Calculated properties

crystal & space group & method & modulus of rigidity (G) [GPa] & E-modulus [GPa] & experiment \\
\hline
Li2InBi & Fm-3m & r2SCAN+rVV10 & 24 & 58 & - \\
In4SnTe3 & I4/mcm & r2SCAN+rVV10 & 18 & 47 & - \\
Sm2CuO4 (samarium cuprate) & Cmce & r2SCAN+U & 58.4 & 152 & - \\
NaCrTiO4 & Pnma & r2SCAN+U & 94 & 236 & - \\
Sr3CaRu2H12 & P-4m2 & r²SCAN & 36 & 88 & - \\
CaMn2F6 & Immm & r2SCAN+U & 34 & 92 & - \\
CuMn2O3 & Cm & r2SCAN+U & 32 & 87 & - \\
ZrRh4Ir & P4/mmm & r²SCAN & 139 & 354 & - \\
MgMnIr & P4/nmm & r²SCAN & 62 & 153 & - \\
In2SiF6 & Fm-3m & r2SCAN+rVV10 & 3 & 10 & - \\
Zr2NbAl & P42/mmc & r²SCAN & 48 & 127 & - \\
Y6Fe3Ni & Cm & r²SCAN & 23 & 60 & - \\
YFeB & P4/nmm & r²SCAN & 32 & 86 & - \\
NaNbF6 (sodium hexafluoroniobate) & Fm-3m & r²SCAN & 11 & 29 & - \\
LaIn2 & Imma & r²SCAN & 33 & 82 & - \\
SrCa2Fe2O5Cl2 & I4/mmm & r²SCAN & 46 & 114 & - \\
YFe3 & R-3m & r²SCAN & 55 & 142 & - \\
LiAlW2N4 & Pnnm & r²SCAN & 220 & 527 & - \\
AlO(OH) & Pmn21 & r²SCAN & 147 & 344 & shear modulus = 145.2 GPa (single crystal, Brillouin scattering) \\
Fe4Co3Ni & Im-3m & r²SCAN & 89 & 231 & - \\
MnZn2As2 & Ibam & r²SCAN & 25 & 63 & - \\
Cr2SiO4 (chromium(II) orthosilicate) & Fddd & r2SCAN+U+rVV10 & 69 & 176 & - \\
Ti4Mn2N & Fd-3m & r²SCAN & 83 & 204 & - \\
MoBeB & P63/mmc & r²SCAN & 216 & 509 & - \\
Ca2YSe & P4/nmm & r²SCAN & 18 & 45 & - \\
Ti2VN3 & P2/c & r²SCAN & 188 & 460 & - \\
Mn2TiSi & Fm-3m & r²SCAN & 105 & 272 & - \\
NiRuTaO6 & Pmmm & r2SCAN+U & 90 & 235 & - \\
Cd4AsPI2 & I-42m & r2SCAN+rVV10 & 12 & 32 & - \\
CoNbTe2 & P21/c & r2SCAN+rVV10 & 18 & 48 & - \\
Hf2Co2Al & P4/mbm & r²SCAN & 64 & 166 & - \\
ClF6 & Im-3m & r²SCAN & 4 & 11 & - \\